Calculated properties

crystal & space group & system & functional & remark & mean atomic volume [Å³/atom] & lab value \\
\hline
V5Ga2C3 & R-3m & - & DFT-r2SCAN & - & 11 & - \\
ZrIrCo$_4$ & F$\bar{4}$3m, #216 & +1.5% uniaxial strain along [001] & DFT-PBEsol & - & 13 & - \\
MnPdPtO$_6$ & P$\bar{3}$1c, #163 & spins ferromagnetic & SCAN+rVV10 & - & 11 & - \\
RbHg2GaTe4 & I222 & - & DFT-HSE06 & - & 39 & - \\
BiGaSeO$_6$ & P312, #149 & - & DFT (LDA) & - & 12 & - \\
PdAu4Ag & F-43m & - & DFT-r2SCAN & - & 19 & - \\
YTeF & P6$_3$/mmc, #194 & - & DFT-r2SCAN & - & 25 & - \\
cubic perovskite BaZrO$_3$ & - & -3% biaxial strain in the (110) plane & rigid-ion Morse (force field) & - & 14 & unstrained BaZrO3 (Pm-3m): volume 14.73 Å³/atom (diffraction) \\
RuIrCo$_4$ & C2/m, #12 & - & DFT-PBEsol & - & 13 & - \\
MnSe & P6$_3$/mmc, #194 & - & DFT (LDA) & not the ground state & 15 & MnSe (P63mc): volume 24.70 Å³/atom (diffraction) \\
ordered ZnSe$_{0.125}$S$_{0.375}$Te$_{0.5}$ & C2, #5 & - & DFT-PBEsol & - & 24 & - \\
Ge6SnSSe6 & R3m & - & DFT-PBEsol & - & 22 & - \\
Sr4ZnCdSi4O2S12 & P-4 & +3% uniaxial strain along [100] & MACE-MPA-0 (machine-learned potential) & - & 24 & - \\
C$_2$H$_6$Se$_6$ & P2$_1$/c, #14 & -0.5% uniaxial strain along [010] & rVV10 & - & 18 & - \\
ZnMg$_2$S$_3$ & P3m1, #156 & - & DFT (LDA) & - & 21 & - \\
Zr6C2O & P42/mnm & - & CHGNet 0.3.0 (machine-learned potential) & - & 17 & - \\